We ran r2SCAN meta-GGA on Mg3Zr2N4 in R-3m and found that its net spin moment is 0.00 μB per atom.

When SbBO3 in P213 is calculated with r2SCAN meta-GGA, the E_form is -1.95 eV atom⁻¹.

We ran r2SCAN meta-GGA on LiY2CuGe2 in P-6m2 and found that its computed energy band gap is 0.00 eV.

We ran DFT (PBE) on EuCrO3 in No. 221 and found that its ρ_calc is 7.45 g/cm3, its energy relative to competing phases is 27 meV/atom, its atomization energy per atom is 5.58 eV atom⁻¹ and its electronic DOS g(E_F) is 1.33 per eV per atom. Experiment gives EuCrO3 (perovskite, Pnma) a density of 7.604 g/cm³ (from unit-cell volume).

When boron thiophosphate (BPS4) in No. 82 is calculated with an optimally tuned hybrid, the computed energy band gap is 4.00 eV. When BPS4 (alloy, Ibam) is measured, the band gap is 3.3 eV (UV-vis-NIR spectroscopy).

We ran BEEF-vdW against the same mixture on OsBe2 in No. 227 (compare: mixture) and found that its formation energy from competing phases (BEEF-vdW) is 15 meV/atom.

When RhRuBr6 in No. 162 is calculated with r2SCAN+rVV10, the E_form is -0.44 eV atom⁻¹.

When LaFe2AsF4 in No. 5 is calculated with r2SCAN+U, the E_form is -2.53 eV atom⁻¹.